Zn₂MgO₃ in No. 156, N substitutional on O (NO) (next to 3 Mg and 1 Zn), 1 in every 12 substituted | GGA-PBEsol | net spin moment of the cell: 1 μB | largest spin moment on one atom: 0.470 μB
Al₂InN₂P in No. 156, (112̄0) face, slab thickness = 5.2 Å | GGA-PBEsol | electron affinity: 4.59 eV
Hf₅Sr in No. 10, (110) face, slab thickness = 5.6 Å | r²SCAN | mean distance to the nearest neighbour: 2.886 Å | distance between the film's outermost nuclei: 5.617 Å | shortest distance between two atoms: 2.701 Å
Ni₃Ti₃GeSi₂ in No. 174 | MACE-MPA-0 (machine-learned potential) | volume: 13.4 Å³ per atom
WTeS in No. 12 | RPBE | calculated smallest direct gap: 1.116 eV
BiAsN₂F₂ in No. 15 | PBE+D3(BJ) | calculated smallest direct gap: 2.216 eV
Al₂Ru₄NbTi in No. 166 | GGA-PBEsol | elastic constant C33: 384.5 GPa | elastic constant C44: 109.7 GPa
Ir in No. 63 | GGA-PBE | volume: 14.6 Å³ per atom; vs measured: Ir (Fm-3m): volume = 14.15 Å³/atom (diffraction)